Computed values

LiCoSbO4 in Imma by r²SCAN → V/N 11 Å³/atom
alpha-quartz GeO2 in P3121, no spin by r²SCAN → V/N 14 Å³/atom [lab value: GeO2 (P3221): volume = 13.53 Å³/atom (diffraction)]
ScZn2Sn in P4/mmm by r²SCAN → total magnetic moment per atom 0.0 μB per atom
LiBaI3 in R-3c by r2SCAN+rVV10 → V/N 36 Å³/atom
rutile WO2 in P42/mnm, no spin by GGA-PBE → incompressibility 289 GPa
BiO2 in C2/c by r2SCAN+rVV10 → calculated band gap Eg 1.6 eV [lab value: optical gap = 2.0 eV (monoclinic, powder, UV-Vis diffuse reflectance)]
Li2ZnGeSe4 in Pc by r2SCAN+rVV10 → density 4.21 g/cm^3, energy above the lowest-energy combination of other phases -19 meV per atom, cohesive energy of the solid 3.37 eV per atom [lab value: density = 4.193 g/cm³ (monoclinic, calculated from X-ray cell)]
Ni2Mo3O8 in P63mc, compare: mixture by RPBE against the same mixture → E_RPBE(compound) − E_RPBE(competing-phase mixture) -64 meV per atom